Benchmark for Pb(SCN)2 (C2/c)

### Formation energy
| source | value | notes |
|---|---|---|
| lab | 27.5 kcal/mol, or 0.17 eV/atom | formation enthalpy, 298 K |
| lab | 115.06 kJ/mol, or 0.17036 eV/atom | formation enthalpy |
| PBEsol | 0.123 eV/atom | calculated |
| r²SCAN+rVV10 | 0.044 eV/atom | calculated |
| PET-OMAD-S (machine-learned potential) | 0.114 eV/atom | calculated |
| r2SCAN | 0.01 eV/atom | calculated |

### Volume
| source | value | notes |
|---|---|---|
| lab | 18.62 Å³/atom | diffraction |
| PBEsol | 18.31 Å³/atom | calculated |
| r2SCAN | 18.97 Å³/atom | calculated |
| PET-OMAD-S (machine-learned potential) | 18.45 Å³/atom | calculated |
| r²SCAN+rVV10 | 18.33 Å³/atom | calculated |

### Density
| source | value | notes |
|---|---|---|
| lab | 3.82 g/cm³ | monoclinic |
| r2SCAN | 4.04 g/cm³ | calculated |
| r²SCAN+rVV10 | 4.18 g/cm³ | calculated |

### Highest zone-center phonon (calculated without LO-TO splitting)
| source | value | notes |
|---|---|---|
| lab | 2034 cm⁻¹ | powder, 295 K, Raman |
| r2SCAN | 2066 cm⁻¹ | calculated |
| r²SCAN+rVV10 | 2067 cm⁻¹ | calculated |